DFT results

Calculations on HgGeF5 in P-1 with r²SCAN+rVV10 yield a CBM effective mass of 1.00 m0.

Calculations on VPd2 in Immm with DFT-r2SCAN yield a maximum local spin magnetic moment μ_spin within a sphere of 1.56 Bohr magnetons.

Calculations on C5H5BBrF4N in C2/c with r²SCAN+rVV10 yield an EFG tensor eigenvalue V_zz for B of 0.092 ×10²¹ V/m², a B-site field-gradient asymmetry parameter of 0.74, an absolute value of the nuclear quadrupole coupling constant of boron of 0.090 MHz, a highest NQR transition frequency for B of 0.049 MHz, an EFG tensor eigenvalue V_zz for N of 1.93 ×10²¹ V/m² and a N-site field-gradient asymmetry parameter of 0.57.

With r²SCAN+rVV10 shifted to the HSE06 gap, we obtain for C₆H₆Cl₂FeN₂S₂ in C2/c a RI (long-wavelength limit) of 1.84, a high-frequency dielectric constant of 3.40, an index of refraction n for 589 nm light of 1.89, a long-wavelength birefringence of 0.290, a birefringence (λ = 589 nm) of 0.333 and an Abbe number V_d of 24.

With DFT-r2SCAN, we obtain for intermetallic Ba₄PdPt₃ in Pmm2 a number of electrons in occupied 5p states per Ba atom of 6.0, an occupied Ba 5p band centre relative to E_F of -13.39 eV, a number of electrons in occupied 4d states per Pd atom of 9.7, an occupied Pd 4d band centre relative to E_F of -2.20 eV, a number of electrons in occupied 5d states per Pt atom of 9.5 and an occupied Pt 5d band centre relative to E_F of -2.19 eV.

Calculations on intermetallic Y₅Cu₂Zn in I4/mcm with DFT-r2SCAN yield a plasma energy of 2.28 eV, a root-mean-square Fermi velocity of 2.05 ×10⁵ m/s, an interconnect figure of merit ρλ of 20.8 ×10⁻¹⁶ Ω m², a smallest intraband plasma frequency of 2.20 eV, a maximum plasma frequency of 2.33 eV and a ρλ along the most favorable axis of 20.3 ×10⁻¹⁶ Ω m².

Calculations on LaNi2Ga3 in P6/mmm with DFT-r2SCAN yield a Fermi-level DOS projected onto La 5d orbitals (per eV per La atom) of 0.61, a Fermi-level DOS projected onto La 4f orbitals (per eV per La atom) of 0.082, a Fermi-level DOS projected onto Ni 3d orbitals (per eV per Ni atom) of 0.63, a Fermi-level DOS projected onto Ga 4s orbitals (per eV per Ga atom) of 0.024 and a Fermi-level DOS projected onto Ga 4p orbitals (per eV per Ga atom) of 0.36.

With DFT-r2SCAN, we obtain for kyanite-type Al₂GeO₅ an effective mass of holes at 10° to the ac-plane normal of 1.6 m0, a hole eff. mass (21° from c) of 3.8 m0 and a hole band mass in a direction inclined at 19° to [100] of 7.4 m0.

Calculations on cobalt gold sulfide (Co₂AuS₄) in Fd-3m with DFT-HSE06 yield a computed band gap with SOC of 0.00 eV.

Calculations on strontium lanthanum nitride (Sr₂LaN₂) in R-3m with r²SCAN+rVV10 yield a Fermi-level DOS projected onto Sr 4d orbitals (per eV per Sr atom) of 0.21, a Fermi-level DOS projected onto La 5d orbitals (per eV per La atom) of 0.047, a Fermi-level DOS projected onto La 4f orbitals (per eV per La atom) of 0.004 and a Fermi-level DOS projected onto N 2p orbitals (per eV per N atom) of 0.055.

Calculations on C15 ZrCo₂ with DFT-r2SCAN yield an ε_2^inter(3 eV) of 20 and an ε_2^inter(5 eV) of 8.5.

With DFT-r2SCAN, we obtain for intermetallic Mg₆Pd₂Bi in Immm a formation energy of -0.36 eV/atom.

Calculations on intermetallic Fe₃Rh₁₂Cu in P4/mmm with DFT-r2SCAN yield an average Bader volume per Fe atom of 9.8 Å3, an average Bader volume per Rh atom of 14.6 Å3 and an average Bader volume per Cu atom of 10.4 Å3.

Calculations on AlSnSe2 in I4/mcm with DFT-HSE06 yield a computed band gap with SOC of 0.00 eV.

With DFT-r2SCAN, we obtain for NbBe12 in I4/mmm an avg. Bader charge (Nb) of 0.64 e and an avg. Bader charge (Be) of 0.94 e.

Calculations on Cs₂LiFe(CN)₆ in Fm-3m with DFT-r2SCAN yield a mean atomic volume of 18.2 Å3/atom. In the lab, it shows a volume of 18.46 Å³/atom (diffraction).